compound; space group; system; theory; remark; result; experimental value
Rb3O4F; I4/mmm; -; DFT-LDA; -; N(E) within ~0.2 eV of E_F 1.288 states/eV per atom; -
Ti5NbCo4(110) surface; P4/mmm; 6.3 Å thick layer; BEEF-vdW; -; "N(E) within ~0.2 eV of E_F 0.960 states/eV per atom; DOS spin polarization near E_F 12.36 %; max. atomic spin moment m_s 0.588 μB"; -
LaNiRhSn2; P4/nmm; -; r2SCAN-L; -; N(E) within ~0.2 eV of E_F 0.524 states/eV per atom; -
Zr3S2Se4; C2/m; sheet, number of layers: 3; GLLB-SC; -; harmonic average of the effective mass of holes over crystal directions 0.242 m₀; -
In4Ga4SSe7; P1; neutral antisite S on the Se sublattice (SSe) (site 1 of 7), simulation box of 32 atoms; r2SCAN+D3(BJ); -; "theoretical maximum bandgap in the neighbourhood of the Fermi energy 0.980 eV; theoretical highest occupied to lowest unoccupied eigenvalue gap 0.980 eV"; -
MgCuAs; P3m1; neutral As vacancy defect (VAs) (next to 6 Cu and 1 Mg), simulation box of 54 atoms; r2SCAN meta-GGA; -; "mean outward NN displacement Δr around the defect -0.366 angstrom; maximum atomic displacement in the host lattice 0.972 angstrom"; -
ZrS2; -; sheet; r2SCAN meta-GGA; -; VBM depth below vacuum 6.82 eV; -
PtTa2Se6; -; W substituting for Ta in a sheet, 1 in 6; r2SCAN meta-GGA; -; "a-axis lattice constant 3.387 angstrom; b-axis length 18.96 angstrom; out-of-plane distance between the outermost atoms 3.893 angstrom; average nearest-neighbor distance at the 7-coordinate dopant site 2.598 angstrom; change in the in-plane area per atom -1.103 %"; -
ZnInSn(110) surface; F-43m; 18.6 Å thick layer; HISS; -; E_vac − E_F 4.21 eV; -
Sn2SSe; R3m; -; rVV10; doubtful: it relaxed to a cell whose proportions differ from the given one's by over 8%; "theoretical maximum bandgap in the neighbourhood of the Fermi energy 0.257 eV; theoretical highest occupied to lowest unoccupied eigenvalue gap 0.257 eV"; -
CrSbSe3; Pnma; substitutional Ti impurity at the Cr site (TiCr), 1 of 8 replaced; r2SCAN meta-GGA; -; "theoretical maximum bandgap in the neighbourhood of the Fermi energy 0.565 eV; theoretical highest occupied to lowest unoccupied eigenvalue gap 0.171 eV"; undoped CrSbSe3 (Pnma): band gap = 0.7 eV (polycrystal, resistivity against temperature)
MnPtCuAl; F-43m; (110) surface, 10.6 Å film; DFT (PBEsol); -; theoretical bandgap energy 0.00 eV; -